With PBE, we obtain for VNb2TaO8 (P2/m) a N(E) within ~0.4 eV of EF of 0.461 states/eV per atom, a degree of spin polarisation around EF of 33.98 % and a largest atomic spin magnetic moment of 1.570 μB.
With GFN1-xTB (tight binding), we obtain for Co1 Ni1 Si4 (R-3m, no. 166) (-2% biaxial strain in the (0001) plane) an elastic strain energy of 6.630 meV atom⁻¹ and a mean in-plane stress (negative in compression) of -3.844 GPa.
Calculations on Co3 Fe1 Mn1 Ni3 (Pmm2, no. 25) (on the lattice of MnFePd3Ni3) with vdW-DF yield a N(E) within ~0.2 eV of EF of 1.088 states/eV per atom, a degree of spin polarisation around EF of -62.53 % and a largest atomic spin magnetic moment of 3.338 μB.
Calculations on sphalerite (zinc monosulfide) with PBE (remark: doubtful: it includes the strain energy of another functional's geometry) yield an energy relative to the R3m phase of -2.14 meV atom⁻¹.
With rev-vdW-DF2, we obtain for O2 Pb1 S1 Ti1 (P4/mmm, no. 123) (on the lattice of PbHfO2S) a calculated lowest direct band-gap energy E_dir of 0.638 eV.
With PET-OMAD-S (machine-learned potential), we obtain for Co6 Li1 P4 (P-6m2, no. 187) (+4.5% biaxial strain in the (10-10) plane) a V/N of 11.4 A^3/atom.
Calculations on TaNbW2 (F-43m) (at 12 GPa) with PBE yield a lowest zone-center optical phonon frequency (negative if imaginary) of 172.7 cm⁻¹.
Calculations on Ga2 S1 Se1 (P-6m2, no. 187) (-2.4% uniaxial strain along [1-100]) with MACE-MPA-0+D3(BJ) (machine-learned potential) yield an elastic strain energy of 4.122 meV atom⁻¹ and a uniaxial stress (tension positive) of -2.351 GPa.
Calculations on 2H-aluminum monophosphide with r2SCAN yield a lowest zone-center optical phonon frequency (negative if imaginary) of 112.6 cm⁻¹.
With optB88-vdW, we obtain for 2H-tungsten(IV) selenide (at 6 GPa) (remark: without LO-TO splitting) a highest phonon wavenumber at q = 0 (without LO–TO splitting) of 307 cm⁻¹. In experiments on WSe2 (P63/mmc) at ambient pressure, the highest zone-centre phonon is 310 cm⁻¹ (resonant Raman scattering).
Calculations on rock-salt HgSe (Fm-3m) with PBE yield a calculated band gap of 0.00 eV. In the lab, HgSe (F-43m) shows a band gap of 0.0 eV (zero-gap material).
With PBEsol, we obtain for La2 Pd2 Sn1 Zn1 (Pc, no. 7) a unit-cell edge length a of 5.946 Å, a b lattice parameter of 5.868 Å, a lattice parameter c of 8.602 Å, a theoretical density of 8.189 g cm⁻³, a mean distance to the closest neighbouring atom of 2.713 Å and an angle β between the conventional lattice vectors a and c of 114.3 deg.
Calculations on Al2 Bi1 La1 O6 (Imm2, no. 44) with MACE-MPA-0 (machine-learned potential) (remark: without LO-TO splitting) yield a highest phonon wavenumber at q = 0 (without LO–TO splitting) of 701 cm⁻¹.
With r2SCAN, we obtain for metallic silver (R-3m, no. 166) (at 8 GPa) a V/N of 16.3 A^3/atom. Experiment gives Ag (Fm-3m) at ambient pressure a volume of 17.05 Å³/atom (293 K, diffraction).
Calculations on a sheet of WMo2SnTe8 (+2.25% uniaxial strain in its plane, at right angles to a shortest lattice vector) with PBE+D3(BJ) yield a unit-cell edge length a of 3.476 Å, a b lattice parameter of 6.407 Å, a mean distance to the closest neighbouring atom of 2.775 Å, a geometric thickness (center to center of the outermost atoms) of 11.18 Å, a shortest bond length from Sn to its first coordination sphere of 2.912 Å and a longest center-to-vertex distance in the Sn coordination polyhedron of 3.476 Å.
Calculations on H3 Mg3 N1 (Pm-3m, no. 221) with PBEsol yield a unit-cell edge length a of 4.189 Å, a theoretical density of 2.031 g cm⁻³ and a mean distance to the closest neighbouring atom of 2.095 Å.
With r2SCAN, we obtain for Cs2 Mn1 S2 (Ibam, no. 72) (remark: doubtful) a harmonic average of the effective mass of holes over crystal directions of 2.814 m_e.
With PBEsol, we obtain for Cd1 Li2 O4 Si1 (C2221, no. 20) (+1.5% uniaxial strain along [001]) (remark: doubtful) a harmonic average of the effective mass of holes over crystal directions of 2.984 m_e.
Calculations on Cd3Se2Te (P3m1) (+3% biaxial strain in the (0001) plane) with r2SCAN yield a unit-cell edge length a of 4.571 Å, a lattice parameter c of 10.60 Å, a theoretical density of 5.394 g cm⁻³, a mean distance to the closest neighbouring atom of 2.701 Å, a shortest bond length from Cd to its first coordination sphere of 2.659 Å and a longest center-to-vertex distance in the Cd coordination polyhedron of 2.842 Å.
Calculations on copper(I) arsenide (Pm-3m, no. 221) with PBE+D3 (remark: doubtful) yield a K0 of 146 GPa.
With PBE, we obtain for InNO4 (P3221) (-2% uniaxial strain along [11-20]) an elastic strain energy of 1.831 meV atom⁻¹ and a uniaxial stress (tension positive) of -2.541 GPa.
With revPBE+D3(BJ), we obtain for Bi5 Ga1 In5 Sb1 (Pmm2, no. 25) (+2% uniaxial strain along [010]) a N(E) within ~0.4 eV of EF of 0.367 states/eV per atom.
Calculations on Nb1 O8 Sn1 Ti2 (Imm2, no. 44) with SevenNet-0 (machine-learned potential) yield a heat of formation of -2.55 eV/atom.
With GW (G₀W₀@PBE), we obtain for lithium lead triiodide (Pm-3m, no. 221) a calculated lowest direct band-gap energy E_dir of 2.138 eV.
Calculations on ScBi2AlO6 (R3) with PW91 (remark: doubtful) yield a harmonic average of the effective mass of holes over crystal directions of 2.093 m_e.
Calculations on Fe3 Ni8 Pt1 (Pmmm, no. 47) (+3% biaxial strain in the (001) plane) with MACE-MPA-0 (machine-learned potential) yield a V/N of 11.9 A^3/atom.
Calculations on 1T-stannic selenide (-1.5% uniaxial strain along [1-100]) with revPBE+D3(BJ) yield an elastic strain energy of 1.660 meV atom⁻¹ and a uniaxial stress (tension positive) of -1.433 GPa.
Calculations on B8N7P (Cm) (-0.8% uniaxial strain along [100]) with PBE yield a longest center-to-vertex distance in the B coordination polyhedron of 1.823 Å and a mean transverse strain ε_trans of 0.086 %.
Calculations on Bi2O2Te (I4/mmm) with PW91 yield a N(E) within ~0.2 eV of EF of 0.049 states/eV per atom.
With PBE, we obtain for B4 Fe2 Mo1 (Immm, no. 71) a theoretical density of 7.173 g cm⁻³, a mean distance to the closest neighbouring atom of 1.945 Å, a unit-cell edge length a of 2.984 Å, a b lattice parameter of 3.092 Å, a lattice parameter c of 12.59 Å and a mean distance between the iron site and the 7 closest atoms of 2.137 Å. In the lab, it shows a = 2.987, b = 3.097, c = 12.75 Å (single crystal, 293 K, single-crystal X-ray diffraction, on the paper's own axes).
With SevenNet-0 (machine-learned potential), we obtain for hafnium titanate (Cmmm, no. 65) an energy relative to the P-4m2 phase of -83.36 meV atom⁻¹.
Calculations on Ag6SnSb (Pmm2) (+3% biaxial strain in the (001) plane) with PBEsol yield a longest center-to-vertex distance in the Ag coordination polyhedron of 3.117 Å and a relative change in the (001) interplanar spacing of -3.526 %.